Computed values

DFT-r2SCAN predicts that Zn2SnON2 (I-4m2) has an ε_elec from r2SCAN of 6.85.
DFT-r2SCAN gives WTe9O30 (R-3) a formation enthalpy of -1.06 eV per atom.
DFT-r2SCAN gives Ti5ON4 (R-3m) a formation enthalpy of -2.09 eV per atom.
r²SCAN+rVV10 gives the (001) surface of SnS (P41212) a surface energy of 0.09 J/m².
r²SCAN, from the optical spectrum predicts that Sr2Nd4Y2Bi4O6Te (I4/mmm) has a free-carrier plasma energy of 4.40 eV.
DFT-r2SCAN gives YGeAsO6 (P-31c) a calculated density of 5.45 g/cm3, an E_compound − E_competing phases of 42 meV/atom and an atomisation energy per atom of 5.41 eV per atom.
GW (G0W0 from r²SCAN) predicts that PbInTeI (R3m) (start: r²SCAN) has a calculated energy gap of 0.96 eV.
PET-OMAD, anharmonic (SCPH), on a structure that the potential relaxed and DFT didn't gives Ag2HgGeSe3S (Cm) (temperature: 300) a lowest static phonon frequency in the supercell at 300 K (SCPH, machine-learned potential) of 14 cm^-1, a static frequency of the softest cell-doubling mode at 300 K (SCPH, machine-learned potential) of 14 cm^-1, a static frequency of the lowest-lying zone-centre optic mode, provided it is polar, at 300 K by SCPH with a machine-learning interatomic potential of 21 cm^-1, an anharmonicity score σ^A with quantum zero-point fluctuations at 300 K from SCPH using an MLIP of 0.34, a F_vib(300 K, SCPH, MLIP) of -53.8 meV/atom and an onset temperature of phonon stability (SCPH, ML potential) of 0.0 K.
DFT-PBEsol gives the Ba4Sn3SbO12 (110) surface (Im-3m) a surface energy of 0.98 J/m².
DFT-r2SCAN gives akimotoite (MgSiO3) (R-3) a calculated density of 3.80 g/cm3, an E_compound − E_competing phases of 109 meV/atom and an atomisation energy per atom of 5.94 eV per atom. Measurements on it find a density of 3.8 g/cm³ (akimotoite).
DFT-PBEsol gives MgNb6O16 (P1) a formation enthalpy of -2.68 eV per atom.
DFT-r2SCAN predicts that ZnSnN2 (Pmc21) has a calculated density of 6.53 g/cm3, an E_compound − E_competing phases of -68 meV/atom and an atomisation energy per atom of 3.64 eV per atom.
DFT-r2SCAN gives Be2NbN3 (Cc) a calculated energy gap of 1.80 eV.
r²SCAN+rVV10 gives LaCuTeSe (P21/c) a cell volume per atom of 24.7 Å³ per atom.
full matrix elements in PBEsol, on HSE06's bands predicts that 1T-PtS2 (carriers: holes) has a mobility of holes computed using the full matrix elements of 40 cm²/(V s).
DFT-r2SCAN gives the (010) surface of PrWN3 (Pna21) a surface energy of 1.48 J/m².
DFT-r2SCAN gives the (001) surface of HfCu4Si2 (P42/mnm) a surface energy of 1.83 J/m².
DFT (LDA) predicts that YPt2Be2 (I4/mmm) has a bulk modulus K of 149 GPa.
linear response in r²SCAN predicts that Y3CS (C2/m) (spin-orbit: if heavy) has a r2SCAN electron-phonon coupling constant λ including any spin-orbit correction of 0.24.
DFT-HSE06 predicts that Cs2NiTe2 (Pbam) has a calculated minimum direct energy gap of 2.32 eV.
r²SCAN+rVV10 gives BaBi2O4 (C2/m) a calculated density of 7.80 g/cm3, an E_compound − E_competing phases of -11 meV/atom and an atomisation energy per atom of 4.55 eV per atom.
r²SCAN+rVV10 predicts that ordered Hg0.25Cd0.75Se2 (R-3) has a bulk modulus K of 59 GPa.
r²SCAN+D4 gives 1T-PtTe2 a cell volume per atom of 25.1 Å³ per atom. As measured, it has a volume of 24.43 Å³/atom (diffraction).
HSE06+D3 gives B3P2S (R-3m) a formation enthalpy of -0.44 eV per atom.
r²SCAN+rVV10 predicts that Be6PdPtTe8 (Pmm2) has a cell volume per atom of 23.4 Å³ per atom.
DFT-PBEsol predicts that W2OsC (R-3m) has a calculated energy gap of 0.00 eV.
r²SCAN+U predicts that Ca4CrRhV2O12 (P-1) has a maximum local magnetic moment of 2.31 Bohr magnetons, a saturation magnetic polarisation Js of 0.00 T and an energy advantage of parallel spin alignment over the best alternative arrangement of -13 meV per magnetic atom.
DFT-r2SCAN predicts that YAlF6 (Fm-3m) has an ε_elec from r2SCAN of 1.89.
DFT-HSE06 gives Be2SiO4 (I-42d) a calculated energy gap of 8.04 eV. Measurements on Be2SiO4 (R-3) find a band gap of 8.5 eV (single crystal, 300 K, estimate from VUV reflection and luminescence excitation spectra).
r²SCAN+U gives Rb3MoO4 (P21/c) a modulus of elasticity in shear of 9 GPa and an elastic modulus of 24 GPa.
DFT-r2SCAN gives the (10-12) surface of Ni3Ge (P63/mmc) (no spin) a surface energy of 2.06 J/m².
r²SCAN+rVV10 predicts that LiBaTe2 (P4/nmm) has a reflectivity difference ΔR between polarisations at λ = 633 nm of 25 points and a color coordinate difference a* − b* of 29.